Compound; Space group; Case; lab value; Functional; Remark; Result
SnZn4SiO8; I-4; -; -; SevenNet-0 (machine-learned potential); -; formation energy -1.72 eV/atom
AlMoFe; P-3m1; -; -; LAK; "not the ground state; doubtful"; "density of states within about 0.4 eV of the Fermi level 0.551 states/eV per atom; spin polarisation near the Fermi level 4.23 %; largest spin moment on one atom 2.620 μB"
Co3HoB2; P6/mmm; -; Co3HoB2 (phase not stated): ordered moment 5.08 μB (for Ho, 4.5 K, neutron diffraction); PBEsol; doubtful: the cells may be in different spin or electronic states, so their differences needn't come from the stated change; "density of states within about 0.2 eV of the Fermi level 1.558 states/eV per atom; spin polarisation near the Fermi level -70.88 %; largest spin moment on one atom 3.747 μB"
In2TlAl2Sb5; Imm2; at 1.5 GPa; -; PET-OMat-S (machine-learned potential); -; volume 33.1 Å³/atom
Tl2MgSrCl6; R-3; -; -; r2SCAN; doubtful; electron effective mass 0.70 m_e
BeNa4As2; R-3m; -; -; GAM; doubtful; "mean electronic relative permittivity 5.487; long-wavelength refractive index (mean over directions) 2.342"
BiCuBaSe3; P2_1/m; -; -; PBEsol; without LO-TO splitting; highest zone-center phonon 183 cm-1
Ga7P2As5; R3m; -; -; HISS; -; electron effective mass 0.13 m_e
Ge2TiCl8; C2/m; -; -; LDA; -; hole mass (harmonic mean over directions) 0.479 m_e
Zr6N; P-31m; -; -; PET-MAD-S 1.6 (machine-learned potential); -; bulk modulus 99 GPa
Ga2Hf5C3; R-3m; under 12 GPa; -; HSE06; -; volume 14.6 Å³/atom
SnZn4GeO8; F-43m; -; -; rigid-ion Morse (force field); -; "longitudinal speed of sound in a polycrystal 6.149 km/s; transverse speed of sound in a polycrystal 3.109 km/s; elastic Debye temperature 470.9 K"
AgZnZr; I4mm; -; -; HSE06; -; calculated band gap 0.00 eV
InNbTaC; P-6m2; -; -; r2SCAN; -; formation energy -0.52 eV/atom
Na2HOCl; P2_1/m; -; -; HSE06; -; electron effective mass 0.44 m_e
cristobalite-type GeO2; P4_12_12; -; GeO2 (P42/mnm): volume 9.26 Å³/atom (diffraction); r²SCAN+rVV10; -; volume 14.0 Å³/atom
SnInAg6; P-6m2; -; -; PBEsol; -; resistivity at 300 K 7.8 μΩ cm
CrSrF6; R-3m; -; volume 12.52 Å³/atom (diffraction); MACE-MPA-0 (machine-learned potential); -; volume 13.7 Å³/atom
TaPt5; Cmmm; -; -; r²SCAN+rVV10; -; formation energy -0.57 eV/atom
SnPbIn2Rb2; P4mm; -; -; LDA; without LO-TO splitting; highest zone-center phonon 141 cm-1
NiY2SiO6; R-3; -; -; PBEsol+DMFT; -; "largest lasting moment of a d shell in the paramagnet 1.858 μB; largest instantaneous moment of a d shell 1.901 μB"
CuGaO2; I-42d; -; CuGaO2 (rhombohedral delafossite, R-3m): highest zone-centre phonon 729 cm⁻¹ (Raman spectroscopy); PET-OMat-S (machine-learned potential); without LO-TO splitting; highest zone-center phonon 619 cm-1
Zr3SeS5; R3; (0001)-plane biaxial strain: +1%; -; HSE06+D3; -; "lattice constant a 6.433 Å; lattice constant c 18.15 Å; density 3.929 g/cm³; mean distance to the nearest neighbour 2.576 Å; shortest distance from S to its first shell of neighbours 2.561 Å; longest distance from S to its first shell of neighbours 2.565 Å"
Pb4SSe2Te; Cmmm; -; -; PET-OMat-S (machine-learned potential); without LO-TO splitting; highest zone-center phonon 156 cm-1